Computed values

According to r2SCAN, Zr₂Pb₄Sb₂O₁₃ (#44) has a volume per atom of 14.6 A^3/atom.

According to r2SCAN, Nb2TiVO8 (Pmmm) has a volume per atom of 11.1 A^3/atom.

According to PBEsol, GaTbAs (#187) has a volume per atom of 20.8 A^3/atom.

According to PBE+U, Bi₄Cu₃Gd₃ (#220) has a volume per atom of 24.4 A^3/atom.

At the vdW-DF level, ZrNb3C4 (R-3m) shows a volume per atom of 12.0 A^3/atom.

At the PBEsol level, rhombohedral AlLaO₃ shows a volume per atom of 10.8 A^3/atom. As measured, it has a volume of 10.85 Å³/atom (diffraction).

According to LDA, Zr₂CN (#123) (+1.5% uniaxial strain along [001]) has a volume per atom of 12.2 A^3/atom.

According to r2SCAN, VTaCN (#157) (+1.5% uniaxial strain along [11-20]) has a volume per atom of 10.2 A^3/atom.